Compound & Space group & System & observed & Method & Remark & Result \\
\hline
Ca2Sb2O7 & P21 & - & - & MACE-MPA-0 (machine-learned potential) & - & Voigt–Reuss–Hill shear modulus 59.00 GPa; E_VRH 148.7 GPa; Poisson's ratio (Hill) 0.260; vL (polycrystal) 6.059 km/s; aggregate shear-wave velocity VS 3.450 km/s; Debye temperature from elastic constants 482.3 K \\
TaSiP & P4/nmm & - & - & DFT-PBEsol & - & DOS within ~0.2 eV of EF 0.245 states/eV per atom; Voigt–Reuss–Hill shear modulus 112.6 GPa; E_VRH 282.3 GPa; elastic constant C11 330.0 GPa; elastic constant C12 121.3 GPa; elastic constant C13 96.64 GPa \\
Ni2CuIn4 & R-3m & on the lattice of Ni2CuSn4 & - & r2SCAN+rVV10 & - & DOS within ~0.2 eV of EF 0.502 states/eV per atom \\
ZrZnPbAl & Pmmm & - & - & GAM & - & DOS within ~0.2 eV of EF 0.456 states/eV per atom \\
CoTi3Cu4 & P4mm & on the lattice of CoNi3Cu4 & - & DFT (LDA) & - & DOS within ~0.2 eV of EF 0.959 states/eV per atom \\
SnBiS & C2/m & - & - & MS0 & doubtful: it includes the strain energy of another functional's geometry & formation energy from the elements -0.1 eV per atom \\
La2YNi9 & R-3m & - & - & PET-OMat-S (machine-learned potential) & - & elastic constant C44 43.89 GPa; Poisson's ratio (Hill) 0.334; vL (polycrystal) 4.611 km/s; aggregate shear-wave velocity VS 2.304 km/s; Debye temperature from elastic constants 312.6 K \\
IrIn2 & Fm-3m & on the lattice of IrPb2 & - & BLYP & - & bulk modulus 30 GPa \\
MgNi4Ga3 & R-3m & - & - & r2SCAN-L & doubtful: it includes the strain energy of another functional's geometry & formation energy from the elements -0.3 eV per atom \\
GdNbO4 & C2/c & - & band gap 4.93 eV (monoclinic fergusonite, powder, UV-vis diffuse reflectance) & DD-PBE0 & doubtful: the k-points may have missed a band edge, or a crossing of bands & theoretical band gap 5.4 eV \\
Ag2CuIn2 & C2/m & -1.5% biaxial strain in the (010) plane & - & DFT (r2SCAN) & - & unit-cell edge length a 10.73 angstrom; cell parameter along the b axis 3.068 angstrom; c lattice constant 7.136 angstrom; ρ 9.187 g/cc; mean nearest-neighbor separation 2.679 angstrom; shortest center-to-vertex distance in the Cu coordination polyhedron 2.660 angstrom \\
HfN & P-62m & -1.5% biaxial strain in the (0001) plane & - & DFT (LDA) & doubtful: the average over energy may be far from the value at the Fermi level itself, and can even change the other way & DOS within ~0.2 eV of EF 0.567 states/eV per atom \\
Ti5MoRu4 & P4/mmm & +1.5% shear strain between [001] and [110] & - & hybrid DFT (HSE06) & - & DOS within ~0.2 eV of EF 0.362 states/eV per atom; E_strain 0.562 meV per atom; shear stress τ 1.040 GPa \\
Sc4TiMnPt6 & P-3m1 & - & - & PBEsol+DMFT & - & largest screened d-shell local moment in the paramagnetic phase 3.516 μB; largest instantaneous d-electron local moment 3.677 μB \\
Mg2LuAu2Ga2 & R-3m & - & - & PET-OMat-S (machine-learned potential) & - & bulk modulus 73 GPa \\
SrY4S5 & R-3m & - & - & PET-OMat-S (machine-learned potential) & - & Voigt–Reuss–Hill shear modulus 38.09 GPa; E_VRH 98.48 GPa; elastic constant C11 126.5 GPa; elastic constant C12 47.19 GPa; elastic constant C13 62.94 GPa; elastic constant C33 113.8 GPa \\
TaMoN2 & Pmm2 & Pmm2 order with 17% unlike pairs & - & HISS & - & DOS within ~0.4 eV of EF 0.281 states/eV per atom \\
Al3Te2Se2 & C2/m & - & - & PBEsol+D4 & - & atomic volume 22 Å^3/atom \\
dolomite-type CdMgC2O6 & R-3 & - & - & HISS & doubtful & hole eff. mass (directional harmonic avg.) 2.598 m₀ \\
Zr3Fe2Cu & P4/mmm & - & - & EAM (force field) & - & atomic volume 16 Å^3/atom \\
MgGeN2 & Cm & - & - & hybrid DFT (HSE06) & doubtful & hole eff. mass (directional harmonic avg.) 1.301 m₀ \\
InSbSSe2 & P3m1 & +1% uniaxial strain along [11-20] & - & r2SCAN+rVV10 & - & median optical transition energy E_med 3.413 eV \\
Rb2NaMnH6 & P-3m1 & - & - & AM05 & - & formation energy from the elements -0.2 eV per atom \\
Ta11W & Cmmm & +4.5% biaxial strain in the (001) plane, other dimensions held & - & PET-OMAD-S (machine-learned potential) & - & E_strain 78.09 meV per atom; average in-plane normal stress (+ tensile, − compressive) 14.69 GPa \\